Calculated properties

In substituting for Ca (site 2 of 3) in SrCa3Hf4O12 in Pm (1 in 6) was studied in HSE06, where its theoretical widest DOS gap near the Fermi level EF equals 2.819 eV, its theoretical energy of the lowest unoccupied state relative to the highest occupied state equals 1.373 eV, its total magnetic moment per cell equals 1 μ_B and its max. atomic spin moment ms equals 0.237 μ_B.

Neutral V(Ga) in BiGaO3 in #14 (40-atom supercell) was studied in LDA, where its theoretical widest DOS gap near the Fermi level EF equals 1.802 eV and its theoretical energy of the lowest unoccupied state relative to the highest occupied state equals 0.079 eV.

Vanadium on the uranium site in K2O4U in #139 (substitution level 1/5) was studied in HSE06, where its theoretical widest DOS gap near the Fermi level EF equals 2.930 eV, its theoretical energy of the lowest unoccupied state relative to the highest occupied state equals 0.521 eV, its total magnetic moment per cell equals 1 μ_B and its max. atomic spin moment ms equals 0.288 μ_B.

Within HSE06, Pb substituting for Bi (6-fold site) in MnBi2Te4 in P-1 (1 in 8) (remark: not the ground state) is found to have a theoretical widest DOS gap near the Fermi level EF of 0.848 eV, a theoretical energy of the lowest unoccupied state relative to the highest occupied state of 0.000 eV, a total magnetic moment per cell of 19 μ_B and a max. atomic spin moment ms of 4.393 μ_B. Experimentally, undoped MnBi2Te4 (R-3m) has a band gap of 0.17 eV (single crystal, 30 K, infrared interband onset).

Neutral V(Sc) (site 1 of 2) in ordered Sc0.8In0.2N in #166 (30-atom supercell) was studied in PBE0, where its theoretical widest DOS gap near the Fermi level EF equals 2.007 eV and its theoretical energy of the lowest unoccupied state relative to the highest occupied state equals 0.000 eV.

Within DD-r2SCANH, neutral V(O) in antifluorite ORb2 (24-atom supercell) is found to have a theoretical widest DOS gap near the Fermi level EF of 2.042 eV and a theoretical energy of the lowest unoccupied state relative to the highest occupied state of 1.793 eV.

Neutral V(H) (site 1 of 2) in H3LiO2 in #12 (48-atom supercell) was studied in HSE06+D3, where its theoretical widest DOS gap near the Fermi level EF equals 3.703 eV, its theoretical energy of the lowest unoccupied state relative to the highest occupied state equals 3.162 eV and its total magnetic moment per cell equals 1 μ_B.

Neutral V(In) (site 4 of 4) in Al2As3In4P3 in #25 (24-atom supercell) was studied in r2SCAN+D3(BJ), where its theoretical widest DOS gap near the Fermi level EF equals 0.344 eV and its theoretical energy of the lowest unoccupied state relative to the highest occupied state equals 0.000 eV.